We ran HSEsol on Rb<sub>2</sub>AgBr<sub>3</sub> (Pnma) and found that its average volume per atom is 34.0 Å³ per atom.

When Zr<sub>15</sub>O<sub>2</sub> (P-31m) is calculated with r²SCAN, the average volume per atom is 20.9 Å³ per atom.

When RhAsS (P2<sub>1</sub>3) is calculated with r2SCAN+rVV10, the average volume per atom is 16.2 Å³ per atom.

We ran r2SCAN+rVV10 on B33 ZrNi and found that its average volume per atom is 16.4 Å³ per atom. In experiments on it, the volume is 16.65 Å³/atom (diffraction).

When BiCuSeCl<sub>2</sub> (Cmc2<sub>1</sub>) is calculated with r2SCAN+rVV10, the average volume per atom is 23.0 Å³ per atom.

When CsInP2 (C2221) is calculated with r2SCAN+rVV10, the average volume per atom is 30.3 Å³ per atom.

When Tl<sub>4</sub>BaTe<sub>3</sub> (R-3m) is calculated with r2SCAN+rVV10, the average volume per atom is 36.8 Å³ per atom.

When Rb<sub>2</sub>PtBr<sub>4</sub> (P4/mmm) is calculated with r2SCAN+rVV10, the average volume per atom is 35.8 Å³ per atom.

When Ca<sub>4</sub>CdZnS<sub>4</sub> (I4/mmm) is calculated with r2SCAN+rVV10, the average volume per atom is 23.6 Å³ per atom.

We ran r2SCAN+rVV10 on Al4 Bi1 Se5 (P1, no. 1) and found that its average volume per atom is 26.0 Å³ per atom.

We ran r²SCAN on Re<sub>4</sub>CoB (I422) and found that its average volume per atom is 12.3 Å³ per atom.

When LiRh<sub>2</sub>As (Fm-3m) is calculated with r²SCAN, the average volume per atom is 12.7 Å³ per atom.